How well do first-principles methods describe BaDy2CoO5 (Immm)?

Volume
- calculated, PBE: 13.9 Å³/atom
- calculated, r²SCAN+U: 13.79 Å³/atom
- lab: 13.93 Å³/atom (diffraction)